Simulation summary

With r2SCAN+rVV10, we obtain for CsPSO6 (P2_1) a ρ of 3.36 g/cc, a signed distance to the hull of all other phases (positive above) of -1 meV per atom and an energy of cohesion of 4.70 eV/atom.
Calculations on Ba6FeO7 (Immm) with r2SCAN+U yield a maximum local moment m_max of 3.39 Bohr magnetons, a μ0M of 0.00 T and an energy of the lowest non-ferromagnetic order relative to the ferromagnetic state of -75 meV per magnetic atom.
Calculations on LaPdSb (P6_3/mmc) (no spin) with r²SCAN yield a ρ of 7.95 g/cc, an energy of cohesion of 4.79 eV/atom and a density of states at the Fermi energy of 0.178 per eV per atom.
Measurements on ScF3 (Pm-3m) find a volume of 16.15 Å³/atom (300 K, diffraction). With r²SCAN, we obtain for scandium(III) fluoride (Fd-3m) an average volume per atom of 20.1 Å^3/atom.
Calculations on UMn2P2 (Pnma) with r²SCAN yield a net spin moment of 0.00 Bohr magnetons per atom.
Experimentally, RbOH(H2O)2 (phase not stated) has a formation enthalpy of -251.73 kcal/mol, or -1.2129 eV/atom (single crystal, 298 K). With r2SCAN+D3, we obtain for RbOH·2H2O (P4mm) a heat of formation of -1.25 eV/atom.
Calculations on V8O9 (P-1) with r2SCAN+U yield an average volume per atom of 10.2 Å^3/atom.
With a learned potential, which relaxed it where DFT didn't, we obtain for BaRuC2N2 (Cmcm) a volume V from ML-potential-only geometry optimization of 17.91 Å^3/atom, a MLIP formation energy of the MLIP-relaxed structure of -0.092 eV/atom and an E_hull (ML potential only, no DFT relaxation) of 487 meV per atom.
With r2SCAN+U, we obtain for AlMoO4 (P-42_1m) a net spin moment of 0.00 Bohr magnetons per atom.
Calculations on Rb4CuAuC4 (R-3m) with HSE yield a calculated electronic band gap of 3.23 eV.
Calculations on Na2NiMn4Cl13 (P-1) with r2SCAN+U yield a ρ of 2.68 g/cc and a signed distance to the hull of all other phases (positive above) of 26 meV per atom.
With GGA-PBE, we obtain for alpha-La3Al11 a ρ of 4.00 g/cc, a signed distance to the hull of all other phases (positive above) of -8 meV per atom, an energy of cohesion of 4.00 eV/atom and a density of states at the Fermi energy of 0.29 per eV per atom.
Calculations on double perovskite Ba2TmNbO6 with GGA-PBE yield an average volume per atom of 15.1 Å^3/atom.
Calculations on Ag3F8 (P-1) with r²SCAN yield a maximum local moment m_max of 0.52 Bohr magnetons, a μ0M of 0.00 T and an energy of the lowest non-ferromagnetic order relative to the ferromagnetic state of -3 meV per magnetic atom.
With r²SCAN, we obtain for NaSr2O (Cmme) an average volume per atom of 38.1 Å^3/atom.
With r²SCAN, we obtain for Na9PdO5 (R3m) (remark: the magnetic order is undecided) a maximum local moment m_max of 0.44 Bohr magnetons, a μ0M of 0.05 T, a Fermi-level spin polarization magnitude of 99 % and an energy of the lowest non-ferromagnetic order relative to the ferromagnetic state of 3 meV per magnetic atom.
Calculations on La3Mn2I (P-62m) with GGA-PBE yield an average volume per atom of 31.5 Å^3/atom.
With r²SCAN, we obtain for CoFe2Se4 (C2/m) a ρ of 5.92 g/cc and a density of states at the Fermi energy of 0.47 per eV per atom.
With r2SCAN+rVV10, we obtain for AgGaP2Se6 (P-31c) a net spin moment of 0.00 Bohr magnetons per atom.
With GGA-PBE, we obtain for EuIr4B4 (P42/n) a ρ of 13.63 g/cc, a signed distance to the hull of all other phases (positive above) of -35 meV per atom, an energy of cohesion of 6.77 eV/atom and a density of states at the Fermi energy of 0.64 per eV per atom.
Calculations on Tc2MnSn (Fm-3m) with r²SCAN yield a ρ of 9.95 g/cc, a signed distance to the hull of all other phases (positive above) of 32 meV per atom, an energy of cohesion of 4.75 eV/atom and a density of states at the Fermi energy of 0.81 per eV per atom.
With r²SCAN, we obtain for Y6Fe14Co8Al (Fm-3m) a heat of formation of -0.10 eV/atom.
Calculations on Mg2CrReO6 (R3) with r2SCAN+rVV10 yield a calculated direct gap Eg^dir of 0.43 eV.
With r2SCAN+rVV10, we obtain for K2GaF5 (P4/mmm) a heat of formation of -3.07 eV/atom.